Q: What does PBEsol0+SOC give for Cu<sub>4</sub>Zr<sub>2</sub>Se<sub>3</sub>S<sub>3</sub> (#8)?
A: The calculated band gap is 1.78 eV.

Q: What does HSE06 hybrid DFT give for cobalt monogermanide (#62)?
A: The volume is 12.6 Å³ per atom.

Q: What does GGA-PBEsol give for CsRb<sub>2</sub>MgI<sub>5</sub> (#71)?
A: The elastic Debye temperature is 107.7 K.

Task: estimate the HSE06 hybrid DFT result for Pt<sub>3</sub>SiGe<sub>4</sub> (#160).
Answer: formation energy -0.11 eV per atom

Task: estimate the r2SCAN meta-GGA result for ZrSb2 (P4/nmm).
Answer: density 7.532 g/cm³, mean distance to the nearest neighbour 3.006 Å, lattice constant a 4.127 Å, lattice constant c 8.665 Å and mean distance from the Zr site to its 9 nearest neighbours 3.085 Å

Task: estimate the MACE-MPA-0 (machine-learned potential) result for Cd<sub>2</sub>WMoN<sub>4</sub> (#187).
Answer: volume 11.6 Å³ per atom

Task: estimate the GGA-PBEsol result for Ag<sub>6</sub>In (#12).
Answer: density of states within about 0.2 eV of the Fermi level 0.278 states/eV per atom, shear modulus (Hill average) 32.43 GPa, Young's modulus (Hill average) 88.64 GPa, Poisson's ratio (Hill average) 0.367, longitudinal speed of sound in a polycrystal 3.838 km/s and transverse speed of sound in a polycrystal 1.760 km/s

Task: estimate the r2SCAN meta-GGA result for ScPd<sub>5</sub>Al<sub>4</sub> (#123).
Answer: formation energy -0.91 eV per atom

Task: estimate the rMS-RPBEl result for CsLi<sub>2</sub>Bi (#59) (remark: doubtful).
Answer: hole mass (harmonic mean over directions) 0.231 m_e

Task: estimate the DFT-LDA result for BaSrCa2Cu (P4/mmm).
Answer: density of states within about 0.2 eV of the Fermi level 1.028 states/eV per atom

Task: estimate the r2SCAN-L result for WInO<sub>4</sub> (#14) (-1.2% uniaxial strain along [100]).
Answer: density of states within about 0.4 eV of the Fermi level 0.412 states/eV per atom

Task: estimate the HSE06 hybrid DFT result for SrCaAg<sub>2</sub> (#225).
Answer: elastic constant C44 13.50 GPa, Poisson's ratio (Hill average) 0.301, longitudinal speed of sound in a polycrystal 3.112 km/s, transverse speed of sound in a polycrystal 1.660 km/s and elastic Debye temperature 180.1 K

Q: What does DD-r2SCANH give for C (Fd-3m) (+4.5% shear strain between [110] and [001])?
A: The calculated smallest direct gap is 6.373 eV.
Measurements on unstrained C (Fd-3m) find a smallest direct gap of 7.3 eV (ultraviolet reflectance with Kramers-Kronig analysis).

Task: estimate the HSE06 hybrid DFT result for CrAu<sub>2</sub>Pd (#123).
Answer: volume 16.4 Å³ per atom

Q: What does GGA-PBEsol give for YCuMnGe2 (I-4m2)?
A: The density of states within about 0.2 eV of the Fermi level is 0.527 states/eV per atom, the spin polarisation near the Fermi level is -26.09 % and the largest spin moment on one atom is 2.779 μB.

Q: What does r2SCAN meta-GGA give for SrInFeF<sub>6</sub> (#156) (on the lattice of BaInFeF6)?
A: The magnetic moment is 0.56 μB per atom.

Task: estimate the HSE06 hybrid DFT result for Mn<sub>4</sub>Pt<sub>3</sub>Ni (#123) (on the lattice of Mn4Co3Ni).
Answer: density of states within about 0.2 eV of the Fermi level 0.224 states/eV per atom, spin polarisation near the Fermi level 7.36 % and largest spin moment on one atom 4.244 μB

Q: What does r2SCAN+SOC give for BaMg<sub>5</sub>P<sub>4</sub> (#164)?
A: The hole mass (harmonic mean over directions) is 0.348 m_e.

Task: estimate the HSEsol+SOC result for CaSF (#12).
Answer: lowest optical phonon at the zone centre (negative if imaginary) 86.30 cm⁻¹

Task: estimate the HSE12+SOC result for LuTaS<sub>4</sub> (#15) (+1.5% uniaxial strain along [001], other dimensions held).
Answer: calculated band gap 1.53 eV

Task: estimate the HSE06 hybrid DFT result for GaAlB<sub>2</sub>N<sub>4</sub> (#38) (-0.75% biaxial strain in the (001) plane).
Answer: calculated band gap 4.35 eV

Q: What does HSE06 hybrid DFT give for NbWMo<sub>4</sub> (#65)?
A: The density of states within about 0.2 eV of the Fermi level is 0.400 states/eV per atom.

Task: estimate the r2SCAN meta-GGA result for Rh<sub>3</sub>AsP (#24) (+2.4% biaxial strain in the (100) plane).
Answer: lattice constant a 4.696 Å, lattice constant b 4.937 Å, lattice constant c 12.90 Å, density 9.205 g/cm³, mean distance to the nearest neighbour 2.386 Å and shortest distance from P to its first shell of neighbours 2.337 Å

Q: What does GGA-PBEsol give for Ba2HFCl2 (P-4m2)?
A: The static dielectric constant is 8.9.

Task: estimate the GGA-PBEsol result for HfTaV<sub>2</sub>Ge<sub>2</sub> (#99) (remark: without LO-TO splitting).
Answer: highest zone-center phonon 332 cm⁻¹

Q: What does PET-OMAD-S (machine-learned potential) give for barium zinc oxide (#166) (at 3 GPa)?
A: The mean lattice thermal conductivity at 300 K is 6.177 W/(m K), the lattice thermal conductivity across the c axis at 300 K is 5.759 W/(m K), the lattice thermal conductivity along the c axis at 300 K is 7.011 W/(m K) and the mean lattice thermal conductivity at 300 K with a single isotope of each element is 6.220 W/(m K).

Task: estimate the BEEF-vdW result for PbSi<sub>8</sub>C (#160).
Answer: volume 20.1 Å³ per atom

Task: estimate the GGA-PBEsol result for cubic calcium zirconium hexafluoride (#225).
Answer: static dielectric constant 5.7

Q: What does GGA-PBEsol give for epsilon-Ag<sub>3</sub>Sn (#59) (+1.5% uniaxial strain along [010]) (remark: without LO-TO splitting)?
A: The highest zone-center phonon is 162 cm⁻¹.

Task: estimate the vdW-DF3-opt2 result for TiNbSe4 (P2/m) (-2% biaxial strain in the (001) plane).
Answer: volume 20.9 Å³ per atom

Task: estimate the DFT-LDA result for MgZn<sub>2</sub>S<sub>2</sub>Se (#44).
Answer: electron effective mass 0.16 electron masses

Q: What does r2SCAN+rVV10 give for LiInZrSe3 (P21/m)?
A: The hole mass (harmonic mean over directions) is 0.472 m_e.